First-principles data

Within SCAN, defect chalcopyrite HgIn2Te4 is found to have a mean atomic volume of 35.5 Å^3/atom. When it is measured, the volume is 33.81 Å³/atom (diffraction).
orthorhombic ZnSb (Pbca) (on the r2SCAN structure) was studied in hybrid DFT (HSE06), where its computed Eg equals 0.58 eV. Measurements on ZnSb (Pbca) find a band gap of 0.5 eV (orthorhombic, indirect).